Simulation summary

Task: estimate the GFN1-xTB (tight binding) result for zincblende boron monophosphide (space group F-43m) (remark: without LO-TO splitting).
Answer: top optical phonon 783 cm-1
In experiments on it, the highest zone-centre phonon is 794 cm⁻¹ (zinc blende, 300 K, Raman scattering).

Q: What does EAM (force field) give for trigonal Al2Co (space group P-3m1) (remark: doubtful: it relaxed to a cell whose proportions differ from the given one's by over 8%; without LO-TO splitting)?
A: The top optical phonon is 285 cm-1.

Task: estimate the r2SCAN result for monoclinic AlInSc4N6 (space group C2/m) (+2% uniaxial strain along [001]) (remark: without LO-TO splitting).
Answer: top optical phonon 683 cm-1

Task: estimate the PBE result for NiAs-type PtSb (space group P63/mmc) (+2% biaxial strain in the (11-20) plane) (remark: without LO-TO splitting).
Answer: top optical phonon 156 cm-1